DFT results

Crystal, Symmetry, System, Functional, Remark, Result, experiment
PbGe, "P63mc, no. 186", -, HSE06, -, electronic DOS in a window of about ±0.2 eV centered on the Fermi energy 0.062 states/eV per atom, -
Y2TeH4, "R-3m, no. 166", -, HSE06, without LO-TO splitting, top zone-centre optical mode 1152 cm^-1, -
Rh5Mg, "Cmmm, no. 65", -, r²SCAN+SOC, -, volume 14.1 Å³ per atom, -
zirconium nitride (ZrN), "P-62m, no. 189", -1.2% (0001) biaxial strain, r²SCAN-L, -, volume 13.0 Å³ per atom, unstrained ZrN (Fm-3m): volume = 11.99 Å³/atom (diffraction)
AsO, P-1, -, LDA, -, electronic DOS in a window of about ±0.4 eV centered on the Fermi energy 0.149 states/eV per atom; highest phonon frequency at q = 0 for the cell used in the calculation 485.6 cm^-1, -
NiB, Pnma, -, WC, -, electronic DOS in a window of about ±0.2 eV centered on the Fermi energy 0.412 states/eV per atom, -
titanium tritelluride (TiTe3), "P21/m, no. 11", at 8 gigapascals, HSE06+D3(BJ), without LO-TO splitting, top zone-centre optical mode 316 cm^-1, -
anti-NiAs-type niobium nitride, -, +1.5% [1-100] uniaxial strain, PBEsol, without LO-TO splitting, top zone-centre optical mode 656 cm^-1, -
Cs4AgAuPAs, Cm, -, r²SCAN, -, conduction-band effective mass 0.40 m0, -
Sc2NiBi, "Amm2, no. 38", -, LDA, -, volume 19.7 Å³ per atom, -
CaZn3Al, "I4mm, no. 107", at 2 gigapascals, r²SCAN, -, volume 18.5 Å³ per atom, -
CuAl, Pm-3m, "+2.4% biaxial strain in the (001) plane, other dimensions held", BEEF-vdW, doubtful, strain energy 7.963 meV atom⁻¹, -
Ga2AlBN4, "P-42m, no. 111", +0.75% [100]/[001] shear strain, PBEsol, -, theoretical E_gap 2.90 eV, -
Mg2HgZn5Te8, "P3m1, no. 156", -, PBEsol+D3(BJ), -, formation energy from the elements -0.28 eV/atom, -
tellurium trioxide (TeO3), "Pnna, no. 52", -, PET-OMAD-S+D3(BJ) (machine-learned potential), -, average κL at room temperature 12.02 W/m-K; average κL at room temperature (isotopically pure) 12.27 W/m-K, -
AgCuSn2, "P4/mmm, no. 123", -, PBEsol, -, theoretical E_gap 0.00 eV, -